Q: What does GGA-PBEsol give for rhombohedral RuNi (R-3m, rhombohedral)?
A: The density of states within about 0.2 eV of the Fermi level is 1.309 states/eV per atom, the mean Fermi velocity is 3.715 10⁵ m/s, the Drude plasma energy (mean over directions) is 7.449 eV, the Drude plasma energy (in the basal plane) is 7.782 eV, the Drude plasma energy (along c) is 6.733 eV and the resistivity times mean free path, ρλ (mean over directions) is 4.711 10⁻¹⁶ Ω m².

Q: What does GW (G0W0@PBE) give for zinc-blende GaAs (F-43m)?
A: The calculated band gap is 1.35 eV.
Measurements on it find a band gap of 1.35 eV (direct).

Q: What does DFT-LDA give for anti-CdI2-type Ag2O?
A: The volume is 13.1 Å³/atom.
In the lab, Ag2O (Pn-3m) shows a volume of 17.98 Å³/atom (diffraction).

Task: estimate the EAM (force field) result for tetragonal Ti2Ag (I4/mmm, tetragonal).
Answer: volume 17.9 Å³/atom